Calculated properties

crystal, space group, system, method, remark, volume [Å³/atom], expt.
NiO, Fm-3m, -, DFT (PBE), not the ground state; doubtful, 9.5, volume = 9.11 Å³/atom (diffraction)
WMoGeSi3, P4mm, -1% biaxial strain in the (001) plane, DFT-LDA, -, 13.3, -
w-AlN, -, under biaxial strain of -2.4% in the (10-10) plane, PET-MAD-S 1.6 (machine-learned potential), -, 10.1, unstrained AlN (P63mc): volume = 10.43 Å³/atom (diffraction)
Mg2LaNi9, R-3m, -, DFT (PBE), -, 13.7, -
WO3, Pm-3m, -3% biaxial strain in the (110) plane, rSCAN, -, 13.3, unstrained WO3 (P21/c): volume = 13.24 Å³/atom (diffraction)
rock-salt ZrN, Fm-3m, -, PET-OMat-S (machine-learned potential), -, 12.1, volume = 11.99 Å³/atom (diffraction)
ZrI4, P2/c, pressure: 6 GPa, r2SCAN+D3(BJ), -, 32.7, -
w-BN, P63mc, under biaxial strain of +1.5% in the (0001) plane, PET-OMAD-S (machine-learned potential), -, 6.0, unstrained BN (F-43m): volume = 5.91 Å³/atom (diffraction)
ordered Sn0.25Si0.75O2, C2, -, DFT (PBEsol), -, 15.6, -
CdZnSSe, P3m1, -, PW91, -, 25.2, -
ScTaN2, P63/mmc, -, DFT (PBE), -, 10.8, -
Ga6N3P2As, P3m1, under biaxial strain of +1.2% in the (0001) plane, DFT (PBEsol), -, 16.1, -
rhombohedral BaTiO3, R3m, -2.4% uniaxial strain along [1-100], DFT (PBE), -, 13.4, unstrained BaTiO3 (R3m): volume = 12.84 Å³/atom (diffraction)
ZrBeSi, P63/mmc, under biaxial strain of -0.75% in the (10-10) plane, CHGNet 0.3.0 (machine-learned potential), -, 14.7, -
MnP-type NiSi, Pnma, under biaxial strain of +1% in the (001) plane, DFT (PBE), -, 12.4, unstrained NiSi (Pnma): volume = 12.09 Å³/atom (diffraction)
Sr3Nb2O8, R-3m, -, r2SCAN meta-GGA, -, 15.7, -